Task: estimate the hybrid DFT (HSE06) result for iron(III) tantalate in No. 113.
Answer: calculated direct band gap 3.65 eV

Task: estimate the r2SCAN+U result for Sr$_2$MnNF$_5$ in No. 12.
Answer: max. atomic moment 2.80 Bohr magnetons, μ_0M_s 0.00 T and energy of the lowest non-ferromagnetic order relative to the ferromagnetic state -251 meV per magnetic atom

Task: estimate the r2SCAN+rVV10 result for K$_2$PdClF$_3$ in No. 38.
Answer: D$_{calc}$ 3.45 g cm⁻³, signed distance to the hull of all other phases (positive above) -1 meV atom⁻¹ and cohesive energy (E$_{coh}$) 3.69 eV/atom

Q: What does DFT (r2SCAN) give for Na$_3$TlBr$_4$ in No. 221?
A: The ΔH$_f$ is -1.54 eV/atom.

Task: estimate the DFT (r2SCAN) result for Mg$_3$Mn$_3$Fe$_{10}$As$_8$ in No. 99.
Answer: net magnetic moment μ 0.65 Bohr magnetons per atom

When CsCl (CsCl type, Pm-3m) is measured, the shear modulus is 10.03 GPa (298 K, Hill average from single-crystal constants, ultrasonic pulse). When CsCl (cubic, Pm-3m) is measured, the Young's modulus is 25 GPa (293 K, polycrystal average from single-crystal data).
Task: estimate the DFT (r2SCAN) result for rocksalt cesium chloride in No. 225.
Answer: modulus of rigidity (G) 6 GPa and Young's modulus E 16 GPa

Task: estimate the DFT (r2SCAN) result for rubidium ozonide in No. 140.
Answer: D$_{calc}$ 2.95 g cm⁻³, signed distance to the hull of all other phases (positive above) 48 meV atom⁻¹ and cohesive energy (E$_{coh}$) 2.98 eV/atom

Q: What does r2SCAN+U give for VSiO$_3$ in No. 148?
A: The net magnetic moment μ is 0.00 Bohr magnetons per atom.

Q: What does hybrid DFT (HSE06) give for strontium fluoride in No. 129?
A: The calculated direct band gap is 8.77 eV.

Task: estimate the DFT (PBE) result for Sm$_3$Ru in No. 62.
Answer: K$_0$ 53 GPa

Task: estimate the DFT (r2SCAN) result for BaMnN$_3$ in No. 57.
Answer: D$_{calc}$ 4.95 g cm⁻³, signed distance to the hull of all other phases (positive above) 228 meV atom⁻¹ and cohesive energy (E$_{coh}$) 4.35 eV/atom

Measurements on MoN (P63mc) find a volume of 10.01 Å³/atom (diffraction).
Q: What does DFT (r2SCAN) give for molybdenum mononitride in No. 187 (no spin)?
A: The average volume per atom is 10.0 A^3/atom.

Q: What does r2SCANh give for mercury(II) tungstate in No. 113?
A: The calculated bandgap energy is 2.42 eV.

Q: What does r2SCAN+rVV10 give for rubidium metaarsenite in No. 57?
A: The calculated direct band gap is 4.24 eV.

Experiment gives AgCrO2 (R-3m) a volume of 11.90 Å³/atom (diffraction).
Q: What does r2SCAN+U give for 3R-silver chromite?
A: The average volume per atom is 12.0 A^3/atom.

Task: estimate the DFT (r2SCAN) result for LiOsO2(OH)2 in Fdd2.
Answer: ΔH$_f$ -1.34 eV/atom

Experimentally, NaMnPO4 (Pnma) has a density of 3.41 g/cm³ (natrophilite, natural mineral).
Task: estimate the hybrid DFT (HSE06) result for olivine sodium manganese(II) phosphate.
Answer: calculated direct band gap 5.17 eV and D$_{calc}$ 3.44 g cm⁻³

Q: What does DFT (r2SCAN) give for Mn$_3$FeGaS$_6$ in No. 173?
A: The net magnetic moment μ is 0.00 Bohr magnetons per atom.

Q: What does r2SCAN+rVV10 give for Ba$_2$ZrO$_4$ in No. 139?
A: The average volume per atom is 16.9 A^3/atom.

Q: What does DFT (r2SCAN) give for PdAsPO$_6$ in No. 149?
A: The max. atomic moment is 1.37 Bohr magnetons, the μ_0M_s is 0.00 T and the energy of the lowest non-ferromagnetic order relative to the ferromagnetic state is -52 meV per magnetic atom.

Task: estimate the r2SCAN+rVV10 result for CaP$_2$O$_4$F$_4$ in No. 15.
Answer: average volume per atom 10.9 A^3/atom

Q: What does r2SCAN+rVV10 give for BaZn$_2$Sb$_2$ in No. 62?
A: The average volume per atom is 27.4 A^3/atom.

Task: estimate the DFT (r2SCAN) result for Be3P2 in I-42d (no spin).
Answer: average volume per atom 13.2 A^3/atom

Q: What does DFT (PBE) give for Be$_{12}$C$_3$N$_4$ in No. 146?
A: The average volume per atom is 6.9 A^3/atom.